DFT-HSE06 predicts that NaScSn (Pnma, No. 62) has a computed smallest direct band-gap energy Eg,dir of 1.04 eV. As measured, KGaO2 (Pbca) has a volume of 15.07 Å³/atom (diffraction). DFT-r2SCAN gives KGaO2 (Ima2) a V/N of 15.4 A^3/atom. r²SCAN+rVV10 gives Cs2Hg3Te4 (Pbcn, No. 60) a V/N of 37.6 A^3/atom. DFT-HSE06 predicts that Na2S (sodium sulphide) (P3m1, No. 156) has a computed smallest direct band-gap energy Eg,dir of 3.34 eV. DFT-r2SCAN predicts that CsKPb2F6 (I-42m, No. 121) has a computed smallest direct band-gap energy Eg,dir of 3.57 eV. r²SCAN+rVV10 gives MnS (manganese(II) sulfide) (P-3m1, No. 164) a computed smallest direct band-gap energy Eg,dir of 2.14 eV. r²SCAN+U predicts that TlCoF6 (P-1, No. 2) has a maximum atomic magnetic moment μ_max of 3.13 Bohr magnetons, a volume magnetization μ0M of 0.00 T and an energy of the lowest non-ferromagnetic order relative to the ferromagnetic state of -6 meV per magnetic atom. r²SCAN+rVV10 predicts that MnVO4 (P-1, No. 2) has a D_calc of 4.78 g cm⁻³ and a cohesive energy of the solid of 5.68 eV per atom. r²SCAN+rVV10 gives CsNaHg2S3 (Pmm2, No. 25) a magnetization M of 0.00 μB per atom. r²SCAN+D4 predicts that C5H4OS2 (P-1, No. 2) has a magnetization M of 0.00 μB per atom. DFT-r2SCAN gives RuPSe (P2_1/c, No. 14) a heat of formation of -0.54 eV per atom. DFT-r2SCAN gives K3SbO4 (P2/c, No. 13) a D_calc of 3.88 g cm⁻³, a decomposition energy ΔEd (compound minus competing phases) of 37 meV per atom and a cohesive energy of the solid of 3.76 eV per atom. DFT-r2SCAN predicts that K2PdSe2 (Immm, No. 71) has a heat of formation of -1.06 eV per atom. r²SCAN+rVV10 predicts that Mg3ZnS4 (Cmmm, No. 65) has a V/N of 17.1 A^3/atom. r²SCAN+U predicts that Li5Fe3O8 (F222, No. 22) has a D_calc of 3.96 g cm⁻³, a decomposition energy ΔEd (compound minus competing phases) of 19 meV per atom and a density of states at the Fermi level of 0.07 per eV per atom. DFT-HSE06 gives TaN2H (Pnma, No. 62) a computed smallest direct band-gap energy Eg,dir of 2.41 eV. the Bethe-Salpeter equation (on r²SCAN's bands) gives LiCaTaS4 (I-4, No. 82) a lowest singlet exciton binding energy from the Bethe–Salpeter equation of 0.383 eV and an energy of the lowest singlet exciton relative to the lowest triplet of 34.9 meV. Experiment gives LiCrO2 (R-3m) an ordered moment of 2.68 μB (for Cr, give or take 0.13). DFT-HSE06 gives layered lithium chromium oxide a maximum atomic magnetic moment μ_max of 2.43 Bohr magnetons, a volume magnetization μ0M of 0.00 T and an energy of the lowest non-ferromagnetic order relative to the ferromagnetic state of -49 meV per magnetic atom. DD-r²SCANH with spin-orbit coupling predicts that TlCu3S2 (P63/mmc) has an Eg^dir − Eg (DD-r2SCANH) of 0.03 eV. DFT-PBE predicts that La2NiOsO6 (P21/c) has a magnetization M of 0.00 μB per atom. r²SCAN+U+rVV10 gives RbFeCl4 (Amm2) a computed energy band gap of 1.88 eV. DFT-r2SCAN predicts that La3Co4Ge4 (I4/mmm) has a magnetization M of 0.00 μB per atom. DFT-HSE06 gives Y2TeSe2 (Immm) a heat of formation of -1.99 eV per atom. r²SCAN+rVV10 predicts that KHgBi (P-6m2, No. 187) has a D_calc of 6.75 g cm⁻³, a decomposition energy ΔEd (compound minus competing phases) of 26 meV per atom, a cohesive energy of the solid of 1.74 eV per atom and a density of states at the Fermi level of 0.066 per eV per atom. DFT-r2SCAN gives IrIn3 (I4/mmm) a magnetization M of 0.00 μB per atom. r²SCAN+D4 predicts that (C3H7N2S3)(SCN) (P1, No. 1) has a D_calc of 1.49 g cm⁻³. DFT-r2SCAN gives Ba2CrTaO6 (R3m, No. 160) a magnetization M of 0.00 μB per atom. r²SCAN+rVV10 gives CsSi (C2/c) a decomposition energy ΔEd (compound minus competing phases) of 10 meV per atom. DFT-r2SCAN gives NaCu6As2Se (Cm, No. 8) a D_calc of 6.09 g cm⁻³, a decomposition energy ΔEd (compound minus competing phases) of 79 meV per atom, a cohesive energy of the solid of 3.42 eV per atom and a density of states at the Fermi level of 0.28 per eV per atom. r²SCAN+rVV10 predicts that MgSO3·5H2O (Cm, No. 8) has a V/N of 10.0 A^3/atom. DFT-r2SCAN predicts that Na2ZnO2 (P2_1/c, No. 14) has a V/N of 13.4 A^3/atom. DFT-r2SCAN predicts that Li2SrPb (Fm-3m, No. 225) has a rigidity modulus of 20.2 GPa and a modulus of elasticity in tension of 49 GPa.